DFT results

According to HSE06, N2 W1 Zn1 (No. 160) has a calculated electronic band gap of 0.7 eV. At the HSE06+D3 level, Cu3 I7 Se2 Sn4 (No. 156) shows a calculated electronic band gap of 0.7 eV. According to HSE06, B5 Li3 O9 (No. 4) has a calculated electronic band gap of 10.0 eV. According to an optimally tuned hybrid with spin-orbit coupling, NbO2Br (Ama2) has a calculated electronic band gap of 3.6 eV. At the r2SCAN+D4 level, Ga1 H1 Te1 (No. 36) shows a calculated electronic band gap of 2.6 eV. According to r2SCAN+rVV10, La1 Ni1 Si1 (No. 109) has a calculated electronic band gap of 0.0 eV. As measured, La1 Ni1 Si1 (I41md) has a band gap of 0 eV (a metal, no gap). At the HSE06 level, Al2 Ba3 F12 (No. 58) shows a calculated electronic band gap of 9.2 eV. At the DD-r2SCANH with spin-orbit coupling level, half-Heusler ScPtSb shows a calculated electronic band gap of 0.8 eV. At the HSE06 level, SrSiF6 (R-3m) shows a calculated electronic band gap of 10.2 eV. At the HSE06 level, Cs2TlRhF6 (Fm-3m) shows a calculated electronic band gap of 4.3 eV. According to HSE06, Nb1 Te4 Tl3 (No. 217) has a calculated electronic band gap of 1.8 eV. At the r2SCAN+rVV10 level, Nb1 Rh1 Sb1 (No. 216) shows a calculated electronic band gap of 0.0 eV. At the DD-RSH-CAM with spin-orbit coupling level, lead chloroiodide (No. 62) shows a calculated electronic band gap of 3.2 eV. According to HSE06, Hg2GeO4 (Fddd) has a calculated electronic band gap of 2.8 eV. According to G0W0 with spin-orbit coupling, Br6 Cd1 Tl4 (No. 229) has a calculated electronic band gap of 4.1 eV. At the HSE06 level, Ag2 O2 Pd1 (No. 71) shows a calculated electronic band gap of 1.0 eV. According to HSE06, Ca2 O6 Pd1 Ti1 (No. 12) has a calculated electronic band gap of 2.8 eV. At the GW (G₀W₀@r2SCAN) level, MgSb2O4 (P42/mbc) (start: r²SCAN) shows a calculated electronic band gap of 4.2 eV. According to HSE06, Li3 Se4 Ti1 Tl1 (No. 215) has a calculated electronic band gap of 3.1 eV. At the HSE06 level, F6 Hf1 Hg1 (No. 87) shows a calculated electronic band gap of 5.8 eV. According to HSE06, Ag1 Bi1 Cd1 Se3 (No. 44) has a calculated electronic band gap of 0.6 eV. At the r²SCAN level, TiVAl (I4mm) (no spin) shows a calculated electronic band gap of 0.0 eV. At the DD-r2SCANH with spin-orbit coupling level, Ga1 Ge1 Li1 Se4 (No. 82) shows a calculated electronic band gap of 3.1 eV. According to r²SCAN, Ca2PdB2N2 (Immm) has a calculated electronic band gap of 0.0 eV. According to r²SCAN, B1 Si2 Tc3 Zr3 (No. 189) has a calculated electronic band gap of 0.0 eV. At the HSE06 level, gudmundite (FeSbS) shows a calculated electronic band gap of 1.3 eV. At the GW (G₀W₀@r2SCAN) level, barium metaantimonate (No. 162) shows a calculated electronic band gap of 5.7 eV. According to HSE06, LiBi3O4Br2 (Amm2) has a calculated electronic band gap of 3.3 eV. According to r²SCAN, Cu1 Pt1 Zn1 (No. 65) has a calculated electronic band gap of 0.0 eV. According to HSE06, Ba3 S2 Se1 (No. 164) has a calculated electronic band gap of 3.0 eV. At the HSE06 level, F4 H3 K1 (No. 167) shows a calculated electronic band gap of 10.0 eV. At the r2SCAN+rVV10 level, barium cadmium diphosphate (No. 2) shows a calculated electronic band gap of 4.6 eV.